Computed values

When LiCoBr2F (#12) is calculated with r2SCAN+U, the calculated direct gap Eg^dir is 2.77 eV.

We ran r2SCAN on CoAl3O6 (#146) and found that its mass per unit volume is 4.60 g/cc, its decomposition energy (negative if stable) is 24 meV per atom and its cohesive energy Ec is 6.04 eV/atom.

When Ti2MoSn (#63) is calculated with a learned potential, on a structure that the potential relaxed and DFT didn't, the MLIP-relaxed volume (no DFT relaxation) is 16.96 Å³/atom, the MLIP formation energy (MLIP-relaxed structure, no DFT relaxation) is -0.361 eV/atom and the MLP-predicted formation energy with respect to competing phases for a structure relaxed by the MLP only, without DFT is -37 meV per atom.

We ran r2SCAN+U on Fe3GaO6 (#33) and found that its E_f is -1.8 eV/atom.

We ran r2SCAN+D4 on Sb4Si2Te3 (#164) and found that its V/N is 31 Å³/atom.

We ran r2SCAN on MnCo3Ni4B4 (#164) and found that its stabilisation energy of spiral magnetic order with respect to the lowest-energy collinear order is 0.0 meV per magnetic atom, its turn angle per unit length of the magnetic spiral is 0 ° per nm and its departure from collinearity between the closest mutually rotated neighbouring moments in the spiral is 0.00 deg.

In the lab, Rb3Sb2Br9 (P-3m1) shows an optical gap of 2.48 eV (at an unstated temperature). We ran HSEsol on Rb3Sb2Br9 (#164) and found that its calculated energy gap is 2.3 eV.

When SiNF (#29) (nonmagnetic calculation) is calculated with r2SCAN+rVV10, the mass per unit volume is 2.99 g/cc and the cohesive energy Ec is 5.73 eV/atom.

When Ir5Bi (#2) is calculated with r2SCAN, the V/N is 18 Å³/atom.

We ran r2SCAN on Li3ZnGaS4 (P1) (no spin) and found that its mass per unit volume is 2.79 g/cc and its cohesive energy Ec is 3.52 eV/atom.

We ran r2SCAN on Mg2TaO4 (#8) and found that its total magnetic moment per atom is 0.0 μB/atom.

When GeIrO3 (#2) is calculated with r2SCAN, the E_f is -1.3 eV/atom.